DFT results

* PtS2Se2Ti [P3m1, no. 156], uniaxial [1-100] strain of -3%: HSE06+D3(BJ) (remark: doubtful) computed band gap 0.2 eV
* F4Si [I-43m, no. 217], pressurized to 2 GPa: PET-OMat-S+D3(BJ) (machine-learned potential) volume 14 Å³/atom; vs observed: F4Si (I-43m) at ambient pressure: volume = 15.83 Å³/atom (diffraction)